monoclinic RuCuAl₄ (space group C2/m); LDA+SOC; calculated band gap: 0.00 eV
CrB2 (space group R-3m), +2.4% biaxial strain in the (10-10) plane; DFT-HSE06; calculated band gap: 0.00 eV; vs experiment: unstrained CrB2 (P6/mmm): band gap 0 eV (a metal, no gap)
tetragonal Mn₃NbFe₂ (space group P4/mmm); r²SCAN+rVV10; calculated band gap: 0.00 eV
fcc iridium; HSE12s; calculated band gap: 0.00 eV; vs experiment: band gap 0 eV (a metal, no gap)
monoclinic Pd₂NiSi₄ (space group C2/m), +0.8% uniaxial strain parallel to [100]; PBEsol+DMFT; calculated band gap: 0.00 eV
monoclinic Ca₂N₂Br (space group C2/c), cell parameters taken from Ca₂N₂I; DFT-PBEsol; calculated band gap: 0.00 eV
monoclinic C₈H₂₀AuF₆N₄P (space group C2/m), at p = 3 GPa; r²SCAN+rVV10; calculated band gap: 3.62 eV
trigonal Ba₆NiAu (space group P3̄1c), sheared by +1.5% between the [11̄00] and [0001] axes; HISS; calculated band gap: 0.00 eV
cubic PtCu (space group Pm3̄m); DFT-HSE06; calculated band gap: 0.00 eV
rhombohedral PtMnO₂ (space group R3̄m), cell parameters taken from PtCoO₂; DFT-r2SCAN; calculated band gap: 0.00 eV
Ta3W (space group Immm), +3.6% shear strain between [100] and [010]; DFT-r2SCAN; calculated band gap: 0.00 eV
Cu2Al3 (space group I4/mmm); DFT (LDA); calculated band gap: 0.00 eV
9R-barium ruthenate, +2% biaxial strain parallel to (0001); MS1; calculated band gap: 0.00 eV
orthorhombic Ge₂SnSiO₈ (space group Pmmm); DFT-HSE06; calculated band gap: 3.56 eV
triclinic CH₈N₄O₄S (space group P1̄), at p = 0.5 GPa; HSE06+D3(BJ); calculated band gap: 7.02 eV
monoclinic YCuTe₂ (space group C2/m); DFT-r2SCAN; calculated band gap: 0.75 eV; vs experiment: YCuTe2 (low-temperature trigonal, P-3m1): band gap 0.6 eV (ceramic)
orthorhombic Ta₃Nb₂Fe (space group Cmmm), AFM, alternating (001) planes; DFT-HSE06; calculated band gap: 0.00 eV
tetragonal Rb₄HfSe₄ (space group I4̄2m); evGW@r²SCAN; calculated band gap: 4.57 eV
trigonal In₆N₃PAs₂ (space group P3m1); DFT-PBEsol; calculated band gap: 0.00 eV
Hf2Ni2GaBi (space group P-4m2), on the lattice of Hf2Pt2GaBi; CAM-B3LYP; calculated band gap: 2.19 eV
cubic BaLu₂O₄ (space group Fd3̄m); DFT-PBEsol; calculated band gap: 2.78 eV
monoclinic C₈H₁₈N₂Te₄ (space group C2/m), at p = 1 GPa; rev-vdW-DF2; calculated band gap: 0.41 eV
tetragonal Sr₂NiTeO₆ (space group I4/m); DFT-HSE06 (remark: not the ground state); calculated band gap: 3.60 eV; vs experiment: Sr2NiTeO6 (C2/m): band gap 3.97 eV (powder, diffuse reflectance)
rhombohedral Sc₄RhAu₂Ga (space group R3̄m), at p = 6 GPa; DFT-PBEsol; calculated band gap: 0.00 eV